Crystal  Symmetry  Case  Theory  Remark  Result  experimental value
Al4BAs5  Cm  neutral Al vacancy (site 4 of 4), 30-atom cell, from the pure elements  MACE-MPA-0 (machine-learned potential)  -  formation enthalpy 3.10 eV  -
TiIrO<sub>4</sub>  Cmmm  (010) surface, 12.9 Å thick film  PBEsol+U  -  calculated VBM–CBM gap 0.00 eV  -
polar orthorhombic hafnium oxide  Pca2<sub>1</sub>  (100) surface, 5.3 Å thick film  HSE06@PBE  -  calculated lowest direct bandgap 5.879 eV  bulk HfO2 (monoclinic, P21/c): smallest direct gap = 5.61 eV (powder, 300 K, diffuse reflectance)
NiCuAl<sub>2</sub>  P4/mmm  -  PBEsol  -  lattice parameter a 2.885 angstrom; c-axis length 5.887 angstrom  -
Ga<sub>3</sub>Al<sub>2</sub>P<sub>4</sub>As  R3m  -  r2SCAN+D3(BJ)-ATM  doubtful: it includes the strain energy of another functional's geometry  formation enthalpy -0.57 eV atom⁻¹  -
CSi<sub>2</sub>  P3m1  neutral carbon on the silicon site (next to 4 C), 24-atom supercell  LDA  -  DOS near E<sub>F</sub> (about ±0.4 eV) 0.218 states/eV per atom  -
CsCl-type MgRh  Pm-3m  neutral Mg vacancy, 32-atom cell, Mg-rich  LDA  doubtful: it includes the strain energy of another functional's geometry  formation enthalpy 4.33 eV  -
TiSi2-type titanium digermanide  -  (100) surface, 6.2 Å thick film  SevenNet-0 (machine-learned potential)  -  surface formation energy 1.02 J m⁻²  -
TaWS<sub>4</sub>  Cm  neutral tantalum self-interstitial, pure-element reservoirs, 36-atom supercell  PET-OMAD-S (machine-learned potential)  doubtful: it includes the strain energy of another functional's geometry  formation enthalpy -0.39 eV  -
In<sub>3</sub>AlAs<sub>4</sub>  Cm  (010) surface, 10.5 Å thick film  PET-MAD-S 1.6 (machine-learned potential)  -  surface formation energy 0.62 J m⁻²  -
Mg<sub>2</sub>Ag<sub>3</sub>In<sub>3</sub>  P-6m2  neutral silver on the magnesium site (site 2 of 2), pure-element reservoirs, 24-atom supercell  PBE  -  formation enthalpy 0.35 eV  -
CsRbSb2O6  Fm-3m  Ba substituting for Rb, 1 in 4  PBEsol  -  substitution energy E<sub>sub</sub> -4.93 eV  -